Benchmark for SnCl4·8H2O (C2/c)

Volume
- calculated, r2SCAN+rVV10: 11.05 Å³/atom
- lab: 11.94 Å³/atom (200 K, diffraction)